[rev-vdW-DF2] SnGeS4 in #164, +1.12% shear strain between [11-20] and [0001]: computed band gap = 0.55 eV
[PET-OMat-S (machine-learned potential)] bcc Fe in Im-3m, +2.25% uniaxial strain along [110]: energy relative to the unstrained cell = 3.742 meV/atom, uniaxial stress, positive in tension = 4.648 GPa
[LAK] CuGaSiO4 in #12 (remark: doubtful: it includes the strain energy of another functional's geometry): formation energy = -1.94 eV per atom
[rVV10] Ga2AlBN4 in Cm, at 1.5 GPa: volume = 12.6 Å³ per atom
[PBE+SOC] 3C-silver: mean Fermi velocity = 14.15 10⁵ m/s
[revPBE+D3(BJ)] boron subphosphide in #166, +2% biaxial strain in the (10-10) plane: computed band gap = 2.51 eV [observed: unstrained B6P (R-3m): band gap 3.3 eV (300 K, indirect)]
[DFT-LDA] nickel(II) oxide, two-dimensional (2D) nanosheet, on the lattice of SnO (remark: doubtful): work function = 5.37 eV
[r2SCAN meta-GGA] IrPS in #31 (remark: doubtful: it includes the strain energy of another functional's geometry): formation energy = -0.83 eV per atom
[DFT (PBEsol)] HfRhGe in #189, -1% biaxial strain in the (0001) plane: density of states within about 0.2 eV of the Fermi level = 0.609 states/eV per atom, mean in-plane stress, positive in tension = -2.254 GPa
[PET-MAD-S 1.6 (machine-learned potential)] tantalum arsenide in #109: shear modulus (Hill average) = 92.10 GPa, Young's modulus (Hill average) = 229.5 GPa, elastic constant C11 = 277.7 GPa, elastic constant C12 = 107.4 GPa, elastic constant C13 = 96.07 GPa, elastic constant C33 = 214.7 GPa
[r²SCAN+rVV10] NiFe2 in #225: density of states within about 0.2 eV of the Fermi level = 0.777 states/eV per atom, mean Fermi velocity = 3.474 10⁵ m/s, spin polarisation near the Fermi level = -69.20 %, largest spin moment on one atom = 3.064 μB
[PBE+D3(BJ)] Hf2VSnSe8 in #164: lattice constant a = 3.680 Å, lattice constant c = 23.82 Å, density = 6.885 g/cm³, mean distance to the nearest neighbour = 2.639 Å, shortest distance from Hf to its first shell of neighbours = 2.659 Å, longest distance from Hf to its first shell of neighbours = 2.661 Å
[DFT (PBE)] Mg3Zn2O5 in R-3m: volume = 9.8 Å³ per atom
[PET-MAD-S 1.6 (machine-learned potential)] ZrSiC2 in #156: volume = 13.4 Å³ per atom
[DFT-LDA] Pb3Hg3S2Se4 in P4mm (remark: doubtful: it includes the strain energy of another functional's geometry): formation energy = -0.30 eV per atom
[DFT (PBEsol)] rutile vanadium dioxide, -1% uniaxial strain along [001]: lattice constant a = 4.567 Å, lattice constant c = 2.788 Å, density = 4.738 g/cm³, mean distance to the nearest neighbour = 1.908 Å, shortest distance from O to its first shell of neighbours = 1.908 Å, longest distance from O to its first shell of neighbours = 1.926 Å [observed: unstrained VO2 (C4 (rutile type), P42/mnm): density 4.65 g/cm³; unstrained VO2 (rutile, P42/mnm): a = 4.556, c = 2.86 Å (high-temperature form)]
[DFT (PBE)] Zn2SeTe in #187: density of states within about 0.2 eV of the Fermi level = 0.228 states/eV per atom, mean Fermi velocity = 5.041 10⁵ m/s
[DFT (PBEsol)] Li4Ti2SiGeO10 in #115, +3.6% biaxial strain in the (001) plane: hole mass (harmonic mean over directions) = 1.458 m_e, energy relative to the unstrained cell = 13.51 meV/atom, mean in-plane stress, positive in tension = 5.698 GPa
[MACE-MPA-0 (machine-learned potential)] α-silicon nitride in #159: volume = 10.6 Å³ per atom [observed: volume 10.49 Å³/atom (diffraction)]
[PET-OMAD-S (machine-learned potential)] In4SbP3 in #215, +4.5% biaxial strain in the (001) plane: volume = 28.4 Å³ per atom
[DFT (PBE)] BiTaTe4 in #187: density of states within about 0.2 eV of the Fermi level = 0.856 states/eV per atom
[DFT (PBEsol)] Zn3InAlO6 in #160, -1.2% uniaxial strain along [1-100]: computed band gap = 1.26 eV
[MACE-MPA-0 (machine-learned potential)] VMoN2 in P4/mmm: volume = 9.4 Å³ per atom
[EAM (force field)] NiCu9Al2 in #164, at 2.5 GPa: volume = 12.7 Å³ per atom
[DFT (PBE)] HfCrC in #62, on the lattice of HfMoC: density of states within about 0.4 eV of the Fermi level = 0.765 states/eV per atom
[DFT (PBE)] InAl3As4 in R3m, -1.6% biaxial strain in the (0001) plane: lattice constant a = 4.064 Å, lattice constant c = 40.88 Å, density = 4.221 g/cm³, mean distance to the nearest neighbour = 2.491 Å, shortest distance from In to its first shell of neighbours = 2.582 Å, longest distance from In to its first shell of neighbours = 2.662 Å
[PBE+U] KNiZn3F9 in P-6c2: formation energy = -2.57 eV per atom
[DFT (PBEsol)] LaYNb2O8 in C2, -1.5% uniaxial strain along [010]: computed smallest direct gap = 3.690 eV
[PET-OMAD-S (machine-learned potential)] In4GaAs3N8 in #156: bulk modulus = 124 GPa
[PBE+D3(BJ)] Pt3Se4S2 in R3, -1% biaxial strain in the (0001) plane (remark: doubtful): density of states within about 0.2 eV of the Fermi level = 0.158 states/eV per atom
[DFT-LDA] Sr2HfNbO6 in #123: volume = 13.1 Å³ per atom
[DFT (PBE)] Al3PAs2 in Imm2, +2% uniaxial strain along [100]: longest distance from As to its first shell of neighbours = 2.485 Å, mean transverse strain = -0.494 %